## MgCdZn2S4 (Pm), on the lattice of MgCdZn2Se4
PBEsol results
computed minimum direct band gap: 1.577 eV

## cubic ordered Rb0.5K0.5CaF3 (No. 225), +1% uniaxial deformation along [001]
PBE results
computed minimum direct band gap: 6.230 eV

## 3R-MoSSe
vdW-DF-cx results
computed minimum direct band gap: 1.672 eV

## LaTiSbO6 (P312)
PBEsol+U results
computed minimum direct band gap: 3.196 eV

## tetragonal ordered BaHf0.25Zr0.25Ti0.5O3 (No. 139), biaxial ε∥ = -0.5%, (001) plane
PBEsol results
computed minimum direct band gap: 2.353 eV

## rhombohedral RbGeI3 (R3m), +3% biaxial strain in the (10-10) plane
rSCAN results
remark: doubtful: the k-mesh, or the interpolation on it, may be too coarse
computed minimum direct band gap: 1.366 eV

## tetragonal SrLaInO4 (No. 107)
PBEsol results
computed minimum direct band gap: 3.649 eV

## monoclinic aluminium orthophosphate (No. 4)
PBEsol results
computed minimum direct band gap: 5.571 eV

## paraelectric LiNbO3 (R-3c), at 5 GPa
HSE06@PBE results
computed minimum direct band gap: 4.597 eV
experiment: LiNbO3 (R3c) at ambient pressure: smallest direct gap = 4.0 eV (single crystal, 298 K, direct transition)

## rhombohedral ordered Na0.5Li0.5NbO3 (No. 146), +2% uniaxial deformation along [0001]
HSE06@PBE results
computed minimum direct band gap: 5.122 eV

## orthorhombic iron diarsenide (No. 58), in the unit cell of RuAs2
WC results
computed minimum direct band gap: 0.363 eV

## hexagonal BAlN2 (No. 187)
PBE0@PBE results
computed minimum direct band gap: 5.078 eV

## TlPI4 (Cmmm)
PBEsol results
remark: doubtful: the gap is so narrow that the bands may be crossed or inverted
computed minimum direct band gap: 0.329 eV

## InScO3 (R3c), on the lattice of InAlO3
PBE0 results
computed minimum direct band gap: 6.006 eV

## cubic Mg4TiN4 (No. 215)
HSEsol results
computed minimum direct band gap: 3.954 eV

## CdHgTe2 (P-4m2)
r2SCAN results
computed minimum direct band gap: 0.267 eV

## ScGaAl2N4 (P-42m), +1.6% biaxial strain in the (001) plane, other dimensions held
PBEsol results
computed minimum direct band gap: 3.101 eV

## tetragonal SnSi2C3 (No. 119), biaxial ε∥ = +1.2%, (001) plane
HSE06@PBE results
computed minimum direct band gap: 2.621 eV

## trigonal ordered Hf0.5Ti0.5SiC2 (No. 156), biaxial ε∥ = +1.5%, (0001) plane
B3LYP results
computed minimum direct band gap: 2.427 eV

## CdZnSSe (P-6m2)
PBE0 results
computed minimum direct band gap: 1.617 eV
experiment: Cd0.5Zn0.5S0.5Se0.5 (wurtzite, P63mc): band gap = 2.45 eV (film, 300 K, optical transmission)

## tetragonal zinc tantalate (No. 136)
HSE06@PBE results
computed minimum direct band gap: 4.703 eV
experiment: ZnTa2O6 (Pbcn): band gap = 4.36 eV

## cubic ordered LiZn0.25Cd0.75As (No. 215)
WC results
remark: doubtful: the gap is so narrow that the bands may be crossed or inverted
computed minimum direct band gap: 0.068 eV

## monoclinic HfSi2N4 (No. 11)
PBE0@PBE results
computed minimum direct band gap: 4.327 eV

## tetragonal KLaHf2O6 (No. 123), 6 GPa
GW (G0W0 from PBE) results
computed minimum direct band gap: 5.239 eV

## monoclinic InGaO3 (No. 8), -3% uniaxial deformation along [010]
HSE06@PBE results
computed minimum direct band gap: 2.872 eV
experiment: unstrained InGaO3 (β-Ga2O3 type, C2/m): band gap = 3.3 eV (approximate)

## monoclinic In5GaSb6 (No. 6), +1.2% uniaxial deformation along [010]
HSE06 results
remark: doubtful: the step to a band edge, which was taken from another method's bands, may not hold here
computed minimum direct band gap: 0.270 eV

## trigonal KTlBr2 (No. 164), in the unit cell of KTlI2
GW (G0W0 from PBE) results
computed minimum direct band gap: 5.242 eV

## AgLiTaNbO6 (R3), +2% uniaxial strain along [0001]
PBE0@PBE results
computed minimum direct band gap: 5.051 eV

## orthorhombic ordered Ba0.5Sr0.5ZrO3 (No. 38), biaxial ε∥ = +1.5%, (100) plane
HSE06@PBE results
computed minimum direct band gap: 5.551 eV

## cadmium diiodide, isolated sheet, +2.25% in-plane biaxial strain
HSE06 results
computed minimum direct band gap: 3.755 eV

## monoclinic ordered Si0.5Ge0.375Sn0.125 (No. 6), biaxial ε∥ = -0.75%, (100) plane
HSEsol results
computed minimum direct band gap: 0.454 eV

## NaGaSi2O6 clinopyroxene, +1.5% uniaxial deformation along [100]
PBE results
computed minimum direct band gap: 4.136 eV